Calculated properties

## hexagonal W5B21 (P6_3/m)
RPBE results
atomic volume: 8.7 Å³ per atom

## Ba2EuSbO6 (Fm-3m)
PBEsol results
magnetization M: 0.60 μ_B/atom

## C15 HoPt2
revPBE results
atomic volume: 19.1 Å³ per atom
experimental value: volume 18.19 Å³/atom (diffraction)

## zinc-blende CdS (F-43m)
vdW-DF2 results
lattice parameter a: 6.068 angstrom
experimental value: a = 5.818 Å